First-principles data

BaSi (space group Pnma), (010) surface, 6.1 Å film by SevenNet-0 (machine-learned potential) -> surface energy 0.4 J m-2
Ba2Zn2Al (space group C2/m), Au_{Zn} (9-fold site), substitution level 1/12 by DFT-PBEsol -> lattice constant a 11.32 angstrom, b-axis lattice constant 4.897 angstrom, c-axis length 11.39 angstrom, average bond length at the dopant site (2 nearest neighbors) 2.623 angstrom, relative variation of the volume per atom 0.087 %
weberite-type La3NbO7 (space group Pnma), Eu_{La} (6-fold site), substitution level 1/12 by DFT-PBEsol -> total spin moment ms of the cell 6 μB, largest single-site spin moment (m_max) 6.085 μB
Ta2NbIn2Se6 (space group C2) by DFT (r2SCAN) -> lattice constant a 10.49 angstrom, b-axis lattice constant 6.056 angstrom, c-axis length 8.996 angstrom
LiSrAs (space group Pnma) by DFT-PBEsol -> heat of formation -1.0 eV per atom
Fe7Pt6 (space group R-3m), (10-11) face, t_film = 12.2 Å by BEEF-vdW (remark: doubtful: it includes the strain energy of another functional's geometry) -> surface energy 1.8 J m-2
Cr2Co (space group I4/mmm), Rh_{Co}, substitution level 1/9 by HISS -> density of states N(E) averaged over approximately EF ± 0.4 eV 0.406 states/eV per atom
Al3B5N5P3 (space group Cm), sheet, 2 layers by rVV10 -> hole eff. mass (directional harmonic avg.) 0.336 m_e
SrNiSi2 (space group R3m), (11-20) face, t_film = 5.8 Å by hybrid DFT (HSE06) -> density of states N(E) averaged over approximately EF ± 0.2 eV 0.299 states/eV per atom
Co3NiGe8 (space group C2) by DFT (r2SCAN) -> average volume per atom 14 Å^3/atom
K2LiSb (space group Cmcm) by PET-MAD-S 1.6 (machine-learned potential) -> heat of formation -0.6 eV per atom
Mo (space group Pm-3n), (0 0 1) face, t_film = 3.1 Å by hybrid DFT (HSE06) -> density of states N(E) averaged over approximately EF ± 0.2 eV 0.686 states/eV per atom
Y4RuIr (space group C2/c), neutral V_{Ru}, 24 atoms per supercell, pure elements as reference by DFT (LDA) (remark: doubtful: it includes the strain energy of another functional's geometry) -> defect formation enthalpy ΔHf 1.9 eV
CdHg3Se2Te2 (space group R3m), (11-20) surface, 6.7 Å film by BEEF-vdW -> ionization potential (IP) 5.4 eV
Sb10Se3 (space group R-3m) by TM -> density of states N(E) averaged over approximately EF ± 0.4 eV 0.158 states/eV per atom
MoV3Se8 (space group Pm), neutral V vacancy (site 1 of 3), 24-atom cell, from the pure elements by rVV10 -> defect formation enthalpy ΔHf 3.4 eV
FePt3Ni3 (space group R3m), (11-20) surface, 6.6 Å film by DFT-PBEsol (remark: doubtful: the cell isn't fully relaxed) -> total magnetic moment per atom 0.9 Bohr magnetons per atom
1T-VSe2, Zr_{V}, substitution level 1/9 by r2SCAN+D3(BJ) (remark: not the ground state; doubtful) -> ΔE_sub -0.4 eV
fergusonite YTaO4 (space group C2/c), Cu_{Ta}, 25% Cu doping by PBEsol+SOC -> calculated largest gap near EF 2.826 eV; vs lab value: undoped YTaO4 (C2/c): optical gap = 5.0 eV (single crystal, absorption edge from Tauc plots of polarized transmittance)
Y2PdAs2 (space group P6_3mc), (10-10) face, t_film = 11.0 Å by hybrid DFT (HSE06) -> WF 3.7 eV
LaRhGe (space group C2/m), (0 1 0) face, t_film = 8.8 Å by r2SCAN+SOC -> density of states N(E) averaged over approximately EF ± 0.2 eV 0.734 states/eV per atom
hcp Ag, Fe_{Ag}, substitution level 1/36 by r2SCAN+rVV10 -> density of states N(E) averaged over approximately EF ± 0.4 eV 0.318 states/eV per atom, spin polarisation of the electronic states near the Fermi level -17.50 %, largest single-site spin moment (m_max) 3.408 μB
Ge2O3 (space group R-3), sheet, 2 layers by r2SCAN+rVV10 -> mean nearest-neighbor separation 1.904 angstrom, height difference Δz between the highest and lowest atoms 10.65 angstrom, average interlayer spacing 6.559 angstrom
CaSb (space group P6_3/mmc), (10-10) face, t_film = 4.1 Å by hybrid DFT (HSE06) (remark: doubtful: it includes the strain energy of another functional's geometry) -> surface energy 0.6 J m-2